First-principles data

Formula	Space group	System	experimental value	Functional	Remark	Result
HfZrCu2Si4 (hafnium zirconium copper silicide)	P4mm	-	-	WC	-	N(E) within ~0.4 eV of EF 0.339 states/eV per atom
Ti3Nb2CN4	Cm	neutral missing N atom (site 4 of 4), 30-atom cell	-	WC	-	N(E) within ~0.4 eV of EF 0.402 states/eV per atom
BaPbNb2O6 (barium lead niobium oxide)	P4/mmm	neutral missing Ba atom, 40-atom cell	-	r²SCAN	-	N(E) within ~0.4 eV of EF 0.251 states/eV per atom
NiAs-type NiBi	-	(11-20) slab, 6.2 Å film	-	GGA-PBEsol	-	N(E) within ~0.4 eV of EF 0.787 states/eV per atom
CoPd	R-3m	-	Co0.5Pd0.5 (alloy, Fm-3m): ordered moment = 1.97 μB (for Co, magnetic diffuse neutron scattering)	GGA-PBEsol	-	N(E) within ~0.4 eV of EF 1.170 states/eV per atom; spin polarisation near the Fermi level -70.94 %; largest local magnetic moment (spin contribution) 1.868 μ_B
intermetallic Li6AgZn	R-3m	-	-	PW91	-	N(E) within ~0.4 eV of EF 0.417 states/eV per atom
Zr3NbN4 (zirconium niobium nitride)	I4/mmm	N-site O (site 3 of 4), 12.5% O	-	WC	-	N(E) within ~0.4 eV of EF 0.400 states/eV per atom
TaWS2Se2	P-6m2	neutral missing Ta atom, 24-atom cell	-	PBE+D3(BJ)	doubtful	N(E) within ~0.4 eV of EF 0.229 states/eV per atom
WGe2	I4/mmm	Ta substituting for W, 20% Ta	-	WC	-	N(E) within ~0.4 eV of EF 0.329 states/eV per atom
Si2CGe	P3m1	neutral missing Si atom (site 5 of 6), 36-atom cell	-	GGA-PBEsol	-	N(E) within ~0.4 eV of EF 0.185 states/eV per atom
ordered PtS0.4Se1.6	P-3m1	neutral Pt self-interstitial, 45-atom cell	-	r²SCAN+rVV10	-	N(E) within ~0.4 eV of EF 0.268 states/eV per atom
In5GaN3As3	P31m	As-site P (next to 1 Ga and 3 In), 1 in 9	-	GGA-PBE	-	N(E) within ~0.4 eV of EF 0.206 states/eV per atom
cubic ReO3	Pm-3m	neutral O vacancy, 32-atom cell	-	r²SCAN	doubtful	N(E) within ~0.4 eV of EF 0.316 states/eV per atom
TaInS2 (tantalum indium sulfide)	P3m1	S-site Br, 1 in 18	-	LDA	-	N(E) within ~0.4 eV of EF 0.332 states/eV per atom
Li4Ga4Si3Ge	P-43m	-	-	GGA-PBEsol	-	N(E) within ~0.4 eV of EF 0.052 states/eV per atom; Voigt–Reuss–Hill shear modulus 44.65 GPa; polycrystalline Young's modulus (Hill) 108.1 GPa; highest Γ-point phonon frequency of the simulation cell 356.0 1/cm; mixing enthalpy with respect to F-43m LiGaSi and F-43m LiGaGe 1.044 meV per atom; Poisson's ratio (Hill) 0.210
TaWS4 (tantalum tungsten sulfide)	P-6m2	W-site Cr, 1 in 4	-	PBE+D3(BJ)	doubtful	N(E) within ~0.4 eV of EF 0.336 states/eV per atom